Simulation summary

Within r²SCAN+rVV10 shifted to the HSE06 gap, Ga2Te2IBr (space group Cm, no. 8) is found to have a refractive index in the long-wavelength limit of 2.39, an ε∞ of 5.73, a RI at 589 nm of 2.62, a long-wavelength birefringence of 0.146, a Δn(589 nm) of 0.287 and a threshold energy for direct absorption of 1 per micrometer of 2.13 eV. Tl2SeCl6 (space group Fm-3m, no. 225) was studied in r²SCAN+rVV10 shifted to the HSE06 gap, where its refractive index in the long-wavelength limit equals 2.32, its ε∞ equals 5.38, its RI at 589 nm equals 2.47, its Abbe coefficient equals 10, its threshold energy for direct absorption of 1 per micrometer equals 3.28 eV and its theoretical absorption threshold measured from the band-gap energy equals 0.23 eV. Within r²SCAN+U+rVV10 shifted to the HSE06 gap, TlNiVBr6 (space group C2, no. 5) is found to have a refractive index in the long-wavelength limit of 2.09, an ε∞ of 4.35, a RI at 589 nm of 2.27, a long-wavelength birefringence of 0.058, a Δn(589 nm) of 0.143 and a threshold energy for direct absorption of 1 per micrometer of 2.21 eV. C2H9AsN4O4S (space group P-1, no. 2) was studied in r²SCAN+rVV10 shifted to the HSE06 gap, where its refractive index in the long-wavelength limit equals 1.70, its ε∞ equals 2.90, its RI at 589 nm equals 1.74, its long-wavelength birefringence equals 0.253, its Δn(589 nm) equals 0.283 and its Abbe coefficient equals 29. Cs2AmF6 (space group P-3m1, no. 164) was studied in r²SCAN shifted to the HSE06 gap, where its refractive index in the long-wavelength limit equals 1.54, its ε∞ equals 2.36, its RI at 589 nm equals 1.55, its long-wavelength birefringence equals 0.037, its Δn(589 nm) equals 0.039 and its Abbe coefficient equals 64. Within r²SCAN+U shifted to the HSE06 gap, YCr2MoO6 (space group R3, no. 146) is found to have a refractive index in the long-wavelength limit of 2.22, an ε∞ of 4.93, a RI at 589 nm of 2.30, a long-wavelength birefringence of 0.019, a Δn(589 nm) of 0.017 and a threshold energy for direct absorption of 1 per micrometer of 3.58 eV. KLiFeCl5 (space group C2/c) was studied in r²SCAN+U+rVV10 shifted to the HSE06 gap, where its refractive index in the long-wavelength limit equals 1.75, its ε∞ equals 3.05, its RI at 589 nm equals 1.82, its long-wavelength birefringence equals 0.044, its Δn(589 nm) equals 0.068 and its Abbe coefficient equals 9.9. Within r²SCAN+rVV10 shifted to the HSE06 gap, Sr2Se3 (space group C2/c) is found to have a refractive index in the long-wavelength limit of 2.62, an ε∞ of 6.87, a RI at 589 nm of 3.07, a long-wavelength birefringence of 0.996, a Δn(589 nm) of 1.786 and a threshold energy for direct absorption of 1 per micrometer of 2.59 eV. rock-salt CrN (space group Fm-3m) was studied in r²SCAN shifted to the HSE06 gap, where its refractive index in the long-wavelength limit equals 3.62, its ε∞ equals 13.1, its RI at 589 nm equals 4.79, its threshold energy for direct absorption of 1 per micrometer equals 1.91 eV, its theoretical absorption threshold measured from the band-gap energy equals 0.44 eV and its threshold energy for direct absorption of 10 per micrometer equals 2.11 eV. Experiment gives CrN (Fm-3m) a refractive index of 1.6 (film, at 248 nm) and an electronic permittivity of 15 (film, 300 K, far-infrared ellipsometry). Tl2SbBr5 (space group C2) was studied in r²SCAN+rVV10 shifted to the HSE06 gap, where its refractive index in the long-wavelength limit equals 2.19, its ε∞ equals 4.82, its RI at 589 nm equals 2.73, its long-wavelength birefringence equals 0.104, its Δn(589 nm) equals 1.126 and its threshold energy for direct absorption of 1 per micrometer equals 2.06 eV. K2NaRuCl6 (space group C2/m, no. 12) was studied in r²SCAN+rVV10 shifted to the HSE06 gap, where its refractive index in the long-wavelength limit equals 1.81, its ε∞ equals 3.26, its RI at 589 nm equals 2.00, its long-wavelength birefringence equals 0.023, its Δn(589 nm) equals 0.163 and its threshold energy for direct absorption of 1 per micrometer equals 2.11 eV. C16H12CoO6 (space group P2_1/c, no. 14) was studied in r²SCAN+rVV10 shifted to the HSE06 gap, where its refractive index in the long-wavelength limit equals 1.78, its ε∞ equals 3.18, its RI at 589 nm equals 1.83, its long-wavelength birefringence equals 0.312, its Δn(589 nm) equals 0.365 and its Abbe coefficient equals 21.